DFT results

Hf3MoCo2Ge3 (hafnium molybdenum cobalt germanide) (space group Amm2) / LDA / theoretical band gap: 0.00 eV
Ce2Ru2Al2C (cerium ruthenium aluminum carbide) (space group C2/m) / GGA-PBEsol / crystal density: 7.137 g/cm^3 / average nearest-neighbor distance: 2.274 angstrom / lattice parameter a: 10.77 angstrom / lattice parameter b: 4.240 angstrom / unit-cell edge length c: 7.089 angstrom / conventional unit cell angle β: 128.0 degrees
As4 Ge1 S8 (space group F-43m), 1.5 GPa / rSCAN / optical transition energy (median): 3.852 eV
V2MoGe6 (space group C222) / LDA / electronic density of states near the Fermi level (within about 0.2 eV): 0.529 states/eV per atom
Cd3 I3 Sb1 (space group Pm-3m) / LDA / electronic density of states near the Fermi level (within about 0.2 eV): 0.321 states/eV per atom
Y6In3O2 (yttrium indium oxide) (space group I4/mmm), (001) plane strained biaxially by +0.8% / r²SCAN / electronic density of states near the Fermi level (within about 0.4 eV): 0.470 states/eV per atom / total energy per atom referenced to zero strain: 1.097 meV atom⁻¹ / half-trace of the in-plane stress tensor (compression negative): 0.972 GPa
Co-Ni compound Co3Ni (space group Pm-3m), 8 GPa / CHGNet 0.3.0 (machine-learned potential) / volume per atom: 10.3 Å³ per atom
CaLa3Se4 (calcium lanthanum selenide) (space group Cmmm) / WC / electronic density of states near the Fermi level (within about 0.2 eV): 0.500 states/eV per atom
Mo4NbN4 (molybdenum niobium nitride) (space group I4/m) / r2SCAN+SOC / volume per atom: 10.8 Å³ per atom
Fe-Ni compound Fe3Ni5 (space group P4/mmm), 3 GPa / r²SCAN / relative volume variation: -1.418 %
Ba2SrBr6 (barium strontium bromide) (space group P-62m) / AM05 / directionally averaged hole effective mass (harmonic mean): 1.020 m_e
Ti-W-Al compound TiWAl6 (space group C2/m), uniaxially strained by -1% along [100] / GGA-PBEsol / volume per atom: 15.0 Å³ per atom
monoclinic Ba2BiTaO6, uniaxially strained by +1.5% along [001] / GW (G0W0@HSE06) / theoretical direct gap Eg,dir: 3.758 eV / optical transition energy (median): 8.257 eV [observed: Ba2BiTaO6 (R-3): band gap = 3.2 eV (film, 40 nm, optical absorption)]
Ga5H9 (space group I4mm) / HSE06+D3 / strong-absorption onset (α = 10 μm⁻¹): 3.864 eV / reflectivity R(λ = 589 nm): 11.15 % / 589 nm refractive index: 2.003 / k (589 nm): 0.000 / 193 nm refractive index: 1.787 / k (193 nm): 1.333
C3 Cl1 N1 (space group P21/m), 3 GPa / MN15-L / theoretical direct gap Eg,dir: 3.978 eV
CuAlF6 (copper aluminum fluoride) (space group P-3), (0001) plane strained biaxially by -0.8% / HSE06 (remark: doubtful) / maximum site-projected spin moment: 1.233 μ_B
SrCa2MoN4 (strontium calcium molybdenum nitride) (space group Pmn21) / TASK / conduction-band effective mass: 1.49 m_e
Ti-W-Mn compound TiW2Mn (space group P4/nmm), (001) plane strained biaxially by -1.2% / LAK / volume per atom: 14.8 Å³ per atom
At2 Ca1 (space group P-3m1), (0001) plane strained biaxially by +2% / r2SCAN+D3(BJ) / directionally averaged hole effective mass (harmonic mean): 0.547 m_e / total energy per atom referenced to zero strain: 3.316 meV atom⁻¹ / half-trace of the in-plane stress tensor (compression negative): 0.610 GPa
Pt3Si (space group C2/m), -2% biaxial strain in the (100) plane / PET-OMat-S (machine-learned potential) / total energy per atom referenced to zero strain: 9.717 meV atom⁻¹ / half-trace of the in-plane stress tensor (compression negative): -4.876 GPa
C20H16Br2 (space group P-1), at 6 GPa / HSE06+D3 / longest H–neighbour distance in the first coordination sphere: 1.082 angstrom / relative volume variation: -22.55 %
CaCu2Si2 (calcium copper silicide) (space group I4/mmm), 16 GPa / PBEsol+SOC / electronic density of states near the Fermi level (within about 0.2 eV): 0.284 states/eV per atom
CS2 (space group Pa-3), +1.6% biaxial strain in the (001) plane, other dimensions held / r2SCAN+D3(BJ) / theoretical band gap: 3.46 eV
BaTa2S6 (barium tantalum sulfide) (space group C2/m), (100) plane strained biaxially by +2% / HSE06 / theoretical direct gap Eg,dir: 2.146 eV / directionally averaged hole effective mass (harmonic mean): 0.618 m_e / total energy per atom referenced to zero strain: 4.915 meV atom⁻¹ / half-trace of the in-plane stress tensor (compression negative): 1.477 GPa
Ba1 Bi1 Na1 O6 Ti1 (space group F-43m), (001) plane strained biaxially by -0.5% / GGA-PBEsol (remark: doubtful) / directionally averaged hole effective mass (harmonic mean): 1.272 m_e
Al2 B1 C1 Co6 (space group R-3m) / GGA-PBEsol / electronic density of states near the Fermi level (within about 0.4 eV): 0.751 states/eV per atom / spin polarization near EF: -11.71 % / maximum site-projected spin moment: 0.176 μ_B
Mn-Fe-Co-Pt compound MnFe3Co3Pt (space group P4mm), (001) plane strained biaxially by -2% / PET-OMat-S (machine-learned potential) (remark: not the ground state) / volume per atom: 12.0 Å³ per atom
Ni3Fe (space group Pmmn), -3% biaxial strain in the (001) plane, other dimensions held / HSE06 / electronic density of states near the Fermi level (within about 0.2 eV): 0.290 states/eV per atom / spin polarization near EF: -30.73 % / maximum site-projected spin moment: 3.322 μ_B [observed: unstrained Ni3Fe (phase not stated): ordered moment = 2.97 μB (for Fe, ordered alloy, order about 0.9 assumed, neutron diffraction)]
Mo-Co-Al compound MoCo2Al (space group Fm-3m), ↑↓↑↓ spin order / MS0 / theoretical band gap: 0.00 eV
H1 K1 P1 (space group P1) / BEEF-vdW / volume per atom: 26.9 Å³ per atom
CaBi2HfO6 (space group P-6m2) / r²SCAN / crystal density: 7.772 g/cm^3 / average nearest-neighbor distance: 2.154 angstrom / lattice parameter a: 3.769 angstrom / unit-cell edge length c: 12.72 angstrom / mean bond length between the Bi site and its 3 nearest neighbours: 2.279 angstrom
In2Sc3AlN6 (indium scandium aluminum nitride) (space group Pm) / HSE12s / theoretical band gap: 2.58 eV